First-principles data

tetragonal Pd6CoFe [P4/mmm], at 7.5 GPa / PBEsol / electronic density of states near the Fermi level (within about 0.2 eV) 1.280 states/eV per atom / spin polarization P close to the Fermi level -60.35 % / highest spin moment of any atom 3.226 Bohr magnetons
L21 GaCo2V / PBEsol+DMFT / highest long-lived on-site d-electron moment in the paramagnetic (PM) phase 0.559 Bohr magnetons / highest instantaneous on-site magnetic moment of the d electrons 1.824 Bohr magnetons / quasiparticle mass enhancement 1.969
trigonal Mn3Co4Fe3 [P3m1] / PBEsol / net spin moment 0.1 μB/atom
monoclinic Al3GaInSb5 [Cm] / PET-OMat-S+D3(BJ) (machine-learned potential) / bulk modulus B 50 GPa
orthorhombic selenium (Se) [Cmcm] / HSE06+BSE / optical transition energy (median) 2.887 eV
monoclinic CmS2 [P21/m] / MS1 / net spin moment 0.0 μB/atom
cubic zinc peroxide, +3% uniaxial strain along [110] / r2SCAN / computed Eg 2.7 eV; vs experiment: ZnO2 (Pa-3): band gap 4.6 eV (nanostructure, optical absorption)
KMn2F7 [Cmmm] / HSE12s / net spin moment 0.8 μB/atom
orthorhombic CoAgRu [Pmm2] / PBEsol / net spin moment 0.6 μB/atom
rhombohedral SnZn6 [R-3m], on the lattice of Ag6Sn / PBEsol / electronic density of states near the Fermi level (within about 0.2 eV) 0.371 states/eV per atom
tetragonal Fe2CrScC [P4/mmm] / LDA / electronic density of states near the Fermi level (within about 0.2 eV) 1.109 states/eV per atom / spin polarization P close to the Fermi level -29.05 % / highest spin moment of any atom 1.018 Bohr magnetons
L12 Pd3Ti, +1.2% biaxial strain in the (111) plane / LDA / lowest optical-branch frequency at the BZ center (negative for an imaginary mode) 136.1 cm-1